formula & space group & method & result & measured \\
\hline
beta-MoSi$_{2}$ & P6$_{2}$22 & HSE & calculated minimum direct band gap 1.11 eV & - \\
MgZn$_{2}$Se$_{3}$ & Cc & HSE06, with r2SCAN's spin-orbit correction & calculated band-gap energy (E$_{g}$) in the PV cell 2.67 eV & - \\
Ir$_{2}$OsO$_{6}$ & Pnnm & r²SCAN & bulk modulus 301 GPa & - \\
Ba3Cr2MnRu3H18 & Cc & r²SCAN & density 4.79 g/cm3; formation energy ΔE$_{cp}$ relative to the most competing phases 22 meV/atom; cohesive energy of the solid 3.20 eV/atom & - \\
Co$_{2}$Sn$_{2}$Ge & P$\bar{3}$m1 & r²SCAN & ΔH$_{f}$ 0.0 eV/atom & - \\
La2ZnZrO6 & P21/c & r2SCAN+rVV10 & density 6.65 g/cm3; cohesive energy of the solid 6.69 eV/atom & - \\
VP(1 1 0) surface & I4$_{1}$md & r²SCAN & surface formation energy 2.2 J m⁻² & - \\
Mg$_{3}$V$_{2}$O$_{5}$ & P2$_{1}$/m & derived from the RPA on the spins' coupling (on r2SCAN+U's orbitals) & E$_{FM}$ − E$_{AFM}$ for the lowest antiparallel configuration (RPA) 339 meV per magnetic atom & - \\
WCuSi$_{2}$ & C2/m & r²SCAN & cell volume per atom 13 Å3/atom & - \\
VBrF2 & I41/amd & r2SCAN+U & ΔH$_{f}$ -2.5 eV/atom & - \\
Ba$_{2}$Mn$_{2}$O$_{5}$ & P1 & r²SCAN & calculated energy gap 0.8 eV & - \\
Heusler Co2ZrSn & Fm-3m & r²SCAN & cell volume per atom 15 Å3/atom & volume 15.13 Å³/atom (diffraction) \\